At the GW (G₀W₀@PBE) level, Li2GeTeO6 [R3, rhombohedral] (-1.5% (11-20) biaxial strain) shows a calculated band gap of 3.7 eV. As measured, unstrained Li2GeTeO6 (R3) has a band gap of 4.65 eV (powder, diffuse reflectance).
According to DFT-PBEsol, FeMn [P4/mmm, tetragonal] ((100) in-plane biaxial strain of -4.5%, no out-of-plane cell relaxation) (remark: doubtful; without LO-TO splitting) has a top optical phonon of 263 cm⁻¹.
According to DFT-PBEsol, Zn2ZrGe [P4/mmm, tetragonal] has a volume of 16 Å³ per atom.
At the PET-OMat-S (machine-learned potential) level, ThRu3Si2 [P6/mmm] shows a volume of 17 Å³ per atom.
At the MACE-MPA-0+D3(BJ) (machine-learned potential) level, ordered InP0.5As0.5 [R3m, rhombohedral] shows a volume of 27 Å³ per atom.
According to DFT-PBEsol, TaBiPb2O6 [Amm2, orthorhombic] (-3% (100) biaxial strain) has a longest distance from Ta to its first shell of neighbours of 1.926 Å and a strain normal to the (100) plane of 2.003 %.
According to DFT-PBEsol, ZnS [P6_3/mmc, hexagonal] has an energy relative to the R3m structure of 292.9 meV/atom.
At the MACE-MPA-0 (machine-learned potential) level, TiPt2Pd [P4mm] (on the lattice of TiCo2Pd) (remark: without LO-TO splitting) shows a top optical phonon of 322 cm⁻¹.
According to DFT-PBE, AgNaH2O2 [Pm, monoclinic] (remark: doubtful: it includes the strain energy of another functional's geometry) has an energy of formation of -0.8 eV per atom.
At the HSE06@PBE level, GaAl2In2P5 [C2, monoclinic] shows a calculated band gap of 2.4 eV.
According to DFT (r2SCAN), In3LaSi2 [P6/mmm, hexagonal] has a density of states within about 0.2 eV of the Fermi level of 0.538 states/eV per atom.
At the DFT-PBEsol level, an ultrathin sheet of MnPbCl2I2 (+1.2% in-plane biaxial strain) shows a mean distance to the nearest neighbour of 2.733 Å, a height between the outermost atoms of 3.795 Å, a shortest distance from I to its first shell of neighbours of 2.849 Å and a longest distance from I to its first shell of neighbours of 3.183 Å.